First-principles data

Within GW (G0W0@PBE), Cl2LiNa [P4/mmm, no. 123] (-4.5% biaxial strain in the (001) plane, other dimensions held) is found to have a calculated direct band gap of 8.611 eV.
Mg5ZnO6 [P2/m] (-3.6% uniaxial strain along [001]) was studied in HSE06@PBE, where its calculated direct band gap equals 5.467 eV.
Within HSE06@PBE, InP (indium(III) phosphide) (-4.5% biaxial strain in the (001) plane) is found to have a calculated direct band gap of 1.188 eV. As measured, unstrained InP (F-43m) has a band gap of 1.35 eV (300 K).
Li2MgO8P2Pb [P-3, no. 147] (on the lattice of Li2BaMgP2O8) was studied in HSE06@PBE, where its calculated direct band gap equals 6.300 eV.
Within DFT-HSE06, YGaO3 [R-3c] (on the lattice of YAlO3) is found to have a calculated direct band gap of 6.759 eV.
An isolated sheet of BrGe2P (+2% biaxial strain in its plane) was studied in DFT-r2SCAN, where its calculated direct band gap equals 1.353 eV.
Within DFT (LDA), AlC3InN6 [R3c, no. 161] (on the lattice of InGaC3N6) is found to have a calculated direct band gap of 2.178 eV.
Within HSE06@PBE, a sheet of ZrNBr (+1% biaxial strain in its plane) is found to have a calculated direct band gap of 3.034 eV.
Within r²SCAN+D3(BJ)-ATM, WS2 (tungsten disulphide) [P63/mmc, no. 194] (-1.2% biaxial strain in the (0001) plane) is found to have a calculated direct band gap of 2.068 eV. In the lab, WS2 (P63/mmc) shows a smallest direct gap of 1.97 eV (roughly, as the A exciton's energy, at an unstated temperature, by spectroscopic ellipsometry, on exfoliated multilayer flakes).
Within PBE0@PBE, Hf2ZrS2Se4 [Cm] is found to have a calculated direct band gap of 2.340 eV.
Within PW91, GaInLi2O4 [P2/m, no. 10] is found to have a calculated direct band gap of 2.906 eV.
A sheet of HgTaSeS2 was studied in DFT-PBEsol, where its calculated direct band gap equals 1.667 eV.